At the DFT-HSE06 level, ZnSnH6 (R-3) shows a calculated band gap of 0.00 eV. At the DFT-HSE06 level, carbon diselenide (No. 164) (remark: doubtful: it includes the strain energy of another functional's geometry) shows an energy relative to the P42/mnm structure of 877.7 meV/atom. According to DFT-PBEsol, SmAg₂Zn (No. 15) has a net moment of 1.49 μB per atom. At the DFT-r2SCAN level, Ta₂Ru₂SiGe (No. 6) shows a density of states within about 0.2 eV of the Fermi level of 0.683 states/eV per atom. According to DFT-r2SCAN, ZrCoNi₂Al₄ (No. 123) has a density of states within about 0.2 eV of the Fermi level of 0.480 states/eV per atom. At the SevenNet-l3i5 (machine-learned potential) level, Zr₁₂AlGaO₂ (No. 148) ((0001) in-plane biaxial strain of +1.5%, no out-of-plane cell relaxation) shows an energy relative to the unstrained cell of 6.690 meV/atom and a mean in-plane stress, positive in tension of 3.439 GPa. According to revTPSS, pyrochlore Lu₂V₂O₇ (at a pressure of 4 GPa) has a net moment of 0.18 μB per atom. Measurements on Lu2V2O7 (pyrochlore, Fd-3m) at ambient pressure find a saturation moment per atom of 0.169 μB (4.2 K). At the DFT-r2SCAN level, Fe₆AlSnC₂ (No. 225) shows a volume of 11.3 Å³ per atom. According to SevenNet-l3i5 (machine-learned potential), RbCuScF₆ (No. 149) has an energy of formation of -2.93 eV per atom. At the DFT-HSE06 level, Cs₂PbCrCl₆ (No. 225) (in the ferromagnetic phase) shows a largest spin moment on one atom of 3.676 μB. According to PET-OMat-S (machine-learned potential), Ge₆SSe₄Te (No. 8) (at a pressure of 4.5 GPa) has a volume of 21.9 Å³ per atom. According to OFR2, ZrTiNi₄Te₆ (No. 6) has a density of states within about 0.4 eV of the Fermi level of 0.813 states/eV per atom. At the mBEEF level, Sr2PtPd3Ga4 (P-4m2) shows a density of states within about 0.2 eV of the Fermi level of 0.548 states/eV per atom. At the MACE-MPA-0 (machine-learned potential) level, YReFe₄ (No. 216) (remark: without LO-TO splitting) shows a top optical phonon of 283 cm⁻¹. According to rVV10, C16H11BrO (P21/c) (at 1.5 GPa) has a volume of 9.4 Å³ per atom. When C16H11BrO (P21/c) at ambient pressure is measured, the volume is 10.64 Å³/atom (153 K, diffraction). According to LDA (VWN), Ti3PtS8 (R-3m) (at 4.5 GPa) (remark: doubtful: the gap is so narrow that the bands may be crossed or inverted) has a calculated band gap of 0.03 eV. According to N12, Sr₄GeTeSe₄ (No. 87) has an energy of formation of -1.42 eV per atom. According to DFT (LDA), CAuClSe (No. 63) (under biaxial strain of -1.5% in the (010) plane) has a calculated smallest direct gap of 1.907 eV. According to DFT-r2SCAN, AlB4N5 (I-4m2) (-1.5% biaxial strain in the (100) plane, other dimensions held) has a mean electron mass of 0.49 electron masses. According to DFT-HSE06, CaSn₂S₃ (No. 139) has an energy of formation of -0.98 eV per atom. According to PBEsol+DMFT, SrCoMgGa₂ (No. 123) has a largest lasting moment of a d shell in the paramagnet of 0.190 μB, a largest instantaneous moment of a d shell of 1.333 μB and a mass enhancement of the quasiparticles of 1.185. At the DFT-r2SCAN level, TaNbAl₆ (No. 38) shows a density of states within about 0.4 eV of the Fermi level of 0.149 states/eV per atom and an energy relative to the P4/mmm order of -0.182 meV/atom. At the DFT-r2SCAN level, B2 rhodium aluminide (No. 221) (under biaxial strain of -2% in the (110) plane) shows a volume of 12.9 Å³ per atom. According to M06-HF, Hg₃Zn₂Te₅ (No. 8) has a calculated smallest direct gap of 5.467 eV.